Simulation summary

GGA-PBEsol predicts that DyPd₂Bi (space group Fm3̄m) (compare: mixture) (remark: 4f levels left out) has a GGA-PBEsol atomic volume of 19.82 Å^3/atom and a PBEsol formation energy of -0.761 eV per atom.
GGA-PBEsol predicts that NiHg (space group Pm3̄m) (compare: mixture) has a GGA-PBEsol atomic volume of 14.74 Å^3/atom and a PBEsol formation energy of 0.118 eV per atom. Experimentally, NiHg (P4/mmm) has a volume of 13.98 Å³/atom (diffraction).
GGA-PBEsol predicts that beta-Ni₃Sb (space group Fm3̄m) (compare: mixture) has a GGA-PBEsol atomic volume of 12.48 Å^3/atom and a PBEsol formation energy of -0.131 eV per atom. Experimentally, Ni3Sb (Pmmn) has a volume of 13.02 Å³/atom (diffraction). Experimentally, Ni3Sb (δ, Pmmn) has a formation enthalpy of -75.3 kJ/mol.
GGA-PBEsol gives TcAs (space group Pnma) (compare: mixture) a GGA-PBEsol atomic volume of 14.96 Å^3/atom and a PBEsol formation energy of -0.242 eV per atom.